Computed values

Calculations on Mo1 N2 Ti3 [#7] with PET-OMat-S (machine-learned potential) yield a formation energy of -1.1 eV per atom.
With PBE, we obtain for otavite (CdCO₃) [#167] (-2.4% biaxial strain in the (10-10) plane) a lowest optical phonon at the zone centre (negative if imaginary) of 85.80 cm⁻¹, a mean electronic relative permittivity of 3.337 and a long-wavelength refractive index (mean over directions) of 1.827. In experiments on unstrained CdCO3 (R-3c), the refractive index is 1.605 (at 589 nm, along c, tabulated mineral optical data).